tetragonal Cs₂TlCl₅ in I4mm, tetragonal, +1.5% axial strain in the [110] direction by PET-OMat-S (machine-learned potential) => atomic volume 39.8 A^3/atom; vs experimental value: unstrained Cs2TlCl5 (Pnma): volume 32.49 Å³/atom (diffraction)
tetragonal YTaN₂O in P4mm, tetragonal, P = 10 GPa by MACE-MPA-0 (machine-learned potential) => G_Hill 46.40 GPa, polycrystalline Young's modulus (Hill) 126.5 GPa, elastic tensor component C11 287.8 GPa, elastic tensor component C12 121.9 GPa, elastic tensor component C13 131.8 GPa, elastic tensor component C33 145.7 GPa
trigonal Pt₃Ir₂Co₅ in P3m1, trigonal by r2SCAN => lattice parameter a 2.676 angstrom, cell parameter along the c axis 21.30 angstrom, mass per unit volume 15.89 g cm⁻³, mean distance to the closest neighbouring atom 2.538 angstrom, d_min(Ir–first shell) 2.601 angstrom, maximum first-shell Ir–neighbour separation r_max 2.832 angstrom
hexagonal RbY₂TlSe₄ in P6̄m2, hexagonal, biaxial ε∥ = +2%, (112̄0) plane by HSE06 => out-of-plane strain ε⊥ for the (112̄0) orientation -1.170 %
SrCaMgPAs in Cmc21 by GLLB-SC => CBM effective mass 0.38 m_e
cubic Co₃Ga in Pm3̄m, cubic, biaxially strained by +2% in the (001) plane, cell otherwise fixed by PBEsol => orbital part of the moment on the most strongly magnetic element 0.091 μ_B, E_strained − E_unstrained 11.20 meV atom⁻¹, average in-plane stress (tensile positive) 7.886 GPa
triclinic C₂₀H₁₀N₂ in P1̄, triclinic, P = 6 GPa by r2SCAN+rVV10 (remark: doubtful) => hole eff. mass (directional harmonic avg.) 2.043 m_e
tetragonal SnPb₂Si₁₃ in P4̄2m, tetragonal, biaxial ε∥ = -1.2%, (001) plane by GFN1-xTB (tight binding) => atomic volume 24.3 A^3/atom
tetragonal NbPSe in P4/nmm, tetragonal by r2SCAN => E_f -0.70 eV atom⁻¹
tetragonal CsBaP in P4/nmm, tetragonal by LDA (remark: doubtful) => CBM effective mass 0.81 m_e
TaW2SiMo2 in I4/mmm by HSE06 => theoretical electronic band gap 0.00 eV
rhombohedral Ag₃Cu₂NiSn₂ in R3m, rhombohedral, P = 8 GPa by PBEsol => electronic density of states near the Fermi level (within about 0.2 eV) 0.307 states/eV per atom
orthorhombic HgO by rev-vdW-DF2 => CBM effective mass 1.10 m_e
hexagonal Lu₂AsTe in P6₃/mmc, hexagonal, in the Sc₂AsTe lattice by PBEsol => bulk modulus B0 117 GPa
trigonal In₃Al₂BP₆ in P3m1, trigonal, P = 6 GPa by r2SCAN => atomic volume 20.2 A^3/atom
orthorhombic Sb₂O₂Se in Immm, orthorhombic, P = 2 GPa by r2SCAN => electronic density of states near the Fermi level (within about 0.2 eV) 0.058 states/eV per atom
tetragonal LaBi₂O₄I in P4/mmm, tetragonal by r2SCAN => elastic tensor component C33 75.08 GPa, elastic tensor component C44 22.65 GPa, ν (Hill average) 0.271, vL (polycrystal) 3.782 km/s, isotropic aggregate VS 2.118 km/s, Debye characteristic temperature from elastic data 260.1 K
cubic Ba₂OsCoO₆ in Fm3̄m, cubic by MACE-MPA-0 (machine-learned potential) (remark: not the ground state) => atomic volume 13.9 A^3/atom
tetragonal CrPt₇ in I4/mmm, tetragonal by PBEsol+DMFT => theoretical electronic band gap 0.00 eV
triclinic Li₄Ga₂Al₂Se₃S₅ in P1, triclinic by PBEsol => atomic volume 21.1 A^3/atom
rhombohedral HfZr₇C₄O in R3m, rhombohedral by LAK => electronic density of states near the Fermi level (within about 0.4 eV) 0.398 states/eV per atom
VI₃, freestanding sheet by HSE06 (remark: doubtful: the cells may be in different spin or electronic states, so their differences needn't come from the stated change) => maximum site-projected spin moment 2.191 μ_B
AuFeClBr3 in P1 by r2SCAN+D3(BJ) => magnetization M 0.00 μB/atom
GaCuSO in R3m by MACE-MPA-0 (machine-learned potential) => lowest ω_opt(Γ) (< 0 if imaginary) 51.10 cm-1